Simulation summary

AlCuCo<sub>3</sub> [P2/m] / EAM (force field) / Hill shear modulus 44.29 GPa / VRH-averaged elastic modulus E 118.4 GPa / highest Γ-point phonon frequency of the simulation cell 396.4 cm^-1 / mixing energy relative to Cu<sub>4</sub>Al and Co<sub>4</sub>Al in the R-3m structure 20.55 meV atom⁻¹ / VRH Poisson's ratio 0.336 / longitudinal acoustic velocity (polycrystalline average) 4.960 km s⁻¹
tetragonal germanium phosphide (110) surface [I4mm], 12.5 Å thick film / PET-MAD-S 1.6 (machine-learned potential) / surface energy per unit area 0.55 J/m^2
Ni<sub>4</sub>LaSi<sub>2</sub> [I4/mcm] / PET-OMat-S (machine-learned potential) / bulk modulus K 144 GPa
BiAuAs (001) surface [P2<sub>1</sub>3], 9.8 Å thick film / PBEsol / surface energy per unit area 0.45 J/m^2
IrCo<sub>5</sub>Nb<sub>2</sub> [I4/mmm] / PBEsol / volume 12.2 Å³/atom
PtTe [P63/mmc], (10-10) surface, 14.6 Å film / PET-OMat-S (machine-learned potential) / surface energy per unit area 0.32 J/m^2
PdCuZnAl [P4mm], In substituting for Zn, 1 in 8 / PBEsol (remark: doubtful) / energy of substitution 0.43 eV
AlCo<sub>2</sub>Ta [Fm-3m] / LDA / density of states within about 0.4 eV of the Fermi energy 0.788 states/eV per atom / electron spin polarization in an energy window around E<sub>F</sub> -5.78 % / largest atomic spin magnetic moment 0.726 Bohr magnetons; vs observed: ordered moment = 0.75 μB (for Co)
Cd2Zn3Se5 [R3m], (11-20) surface, 6.1 Å film / WC / electron affinity 3.88 eV
Pb2AuI7 [P-1] / PBEsol+D3(BJ) (remark: doubtful) / hole effective mass m<sub>h</sub>* harmonically averaged over directions 1.534 m_0
Co<sub>3</sub>MnB<sub>2</sub> (110) surface [Fmm2], 7.2 Å thick film / r2SCAN / computed energy band gap 0.00 eV
hexagonal Pt<sub>3</sub>Zr / r2SCAN / volume 16.3 Å³/atom; vs observed: Pt3Zr (Pm-3m): volume = 15.88 Å³/atom (diffraction)
yttrium nickelate (YNiO<sub>3</sub>) [Pnma], (100) surface, 5.5 Å thick film / LDA / ionization potential 5.91 eV
Ni3B [I-4], (100) surface, 8.3 Å film / SOGGA / E<sub>vac</sub> − E<sub>F</sub> 4.85 eV
Sr2ScO3F [P4/nmm], (100) surface, 8.0 Å film / HSE06 / ionization potential 5.41 eV
δ′-dititanium nitride [I4<sub>1</sub>/amd], Ta on the Ti site (TaTi), site fraction 1/20 / r2SCAN+SOC / density of states within about 0.4 eV of the Fermi energy 0.465 states/eV per atom
Co<sub>6</sub>TiSi<sub>6</sub> (10-11) surface [P6/mmm], 3.6 Å thick film / r2SCAN / surface energy per unit area 2.01 J/m^2
InBiS<sub>3</sub> (001) surface [Pnma], 19.5 Å thick film / HISS / ionization potential 6.80 eV
Ti2NbCo3 [Imma], neutral Co-on-Ti antisite (12-fold site), 24-atom cell / r2SCAN / density of states within about 0.4 eV of the Fermi energy 0.684 states/eV per atom / electron spin polarization in an energy window around E<sub>F</sub> 9.83 % / total magnetization of the cell 11.39 Bohr magnetons / largest atomic spin magnetic moment 1.698 Bohr magnetons
Zr2In [P63/mmc], (10-10) surface, 8.7 Å film / r2SCAN / surface energy per unit area 1.81 J/m^2
GaZr<sub>3</sub>N [Cmcm] / r2SCAN+D3(BJ)-ATM / density of states within about 0.2 eV of the Fermi energy 0.531 states/eV per atom
Co<sub>6</sub>Hf<sub>2</sub>B, (111) surface slab, ca. 9 Å thick, in the ordered crystal's own setting, outermost Co sites occupied by Ir / PBEsol / mean nearest-neighbour distance 2.125 angstrom / height difference Δz between the highest and lowest atoms 6.800 angstrom / nearest-neighbour separation between a substitutional atom and the host film 2.055 angstrom
MgRh2Al [P4/mmm], (110) surface, 4.2 Å film / r2SCAN / surface energy per unit area 2.03 J/m^2
WPt2 [Immm], (010) surface, 9.9 Å film / r2SCAN+SOC / density of states within about 0.2 eV of the Fermi energy 0.775 states/eV per atom